DFT results

[DFT-PBEsol] 4H diamond (C): volume = 5.6 Å³ per atom; vs experimental value: C (Fd-3m): volume = 5.67 Å³/atom (303 K, diffraction)
[PET-OMat-S (machine-learned potential)] Ti2N2O (Cmc21), -1.5% uniaxial strain along [100]: energy relative to the unstrained cell = 1.099 meV/atom, uniaxial stress, positive in tension = -1.443 GPa